First-principles data

PET-OMat-S (machine-learned potential) gives TiW₄ intermetallic in R3̄m a bulk modulus K of 252 GPa.
CHGNet 0.3.0 (machine-learned potential) predicts that AuTa intermetallic in P4/mmm has a bulk modulus K of 182 GPa.
CHGNet 0.3.0 (machine-learned potential) predicts that MgTiO₃ (magnesium titanium oxide) in Imma has a bulk modulus K of 183 GPa. In experiments on MgTiO3 (R-3), the bulk modulus is 161 GPa (single crystal, high-pressure single-crystal X-ray diffraction).
MACE-MPA-0 (machine-learned potential) predicts that ordered PtGe₀.₅Si₀.₅ in P2₁ (remark: doubtful) has a bulk modulus K of 158 GPa.
SevenNet-l3i5 (machine-learned potential) predicts that Mn2GaB2 in Cmmm has a bulk modulus K of 260 GPa.
CHGNet 0.3.0 (machine-learned potential) gives wurtzite AlP in P6₃mc a bulk modulus K of 82 GPa. When AlP (F-43m) is measured, the bulk modulus is 95 GPa.
MACE-MPA-0 (machine-learned potential) predicts that ordered CaCd₀.₅Zn₀.₅O₂ in Cm has a bulk modulus K of 84 GPa.
MACE-MPA-0 (machine-learned potential) gives ScInAlN3 in P3m1 a bulk modulus K of 205 GPa.
Stillinger-Weber (force field) predicts that ordered Hg₀.₂₅Cd₀.₇₅S₀.₅Te₀.₅ in P3m1 has a bulk modulus K of 48 GPa.
SevenNet-0 (machine-learned potential) gives Nd2PdO4 in I4/mmm a bulk modulus K of 132 GPa.
PBEsol predicts that In₂BiSbTe₄ in C2/m has a bulk modulus K of 40 GPa.
optB86b-vdW gives fcc Co a bulk modulus K of 225 GPa. In experiments on it, the bulk modulus is 182 GPa (300 K).